r²SCAN gives trigonal Ba-La-Zn-Ga compound BaLaZn2Ga2 (P-3m1) a basal-plane ρ_e-ph at 300 K of 37.62 micro-ohm cm, a ρ_ph(300 K) along c of 114.0 micro-ohm cm, a total EPC strength λ of 0.341 and an electronic mean free path at T = 300 K of 7.490 nm.
vdW-DF2 predicts that Ag2CdGeSe3Te (Cm) (+1.6% biaxial strain in the (010) plane, other dimensions held) has a total energy per atom referenced to zero strain of 3.882 meV atom⁻¹ and a mean in-plane stress σ_∥ (positive = tensile) of 1.202 GPa.
OFR2 predicts that Hf2V3Pt (R-3m) (-0.75% uniaxial strain along [0001]) has an average DOS within approximately ±0.2 eV of the Fermi level of 0.814 states/eV per atom, a total energy per atom referenced to zero strain of 0.844 meV atom⁻¹ and a uniaxial stress σ (positive in tension) of -1.820 GPa.
PET-MAD-S 1.6 (machine-learned potential) gives delta-WC ((11-20)-plane biaxial strain: -1.5%) a volume of 10 Å3/atom. As measured, unstrained WC (P-6m2) has a volume of 10.32 Å³/atom (diffraction).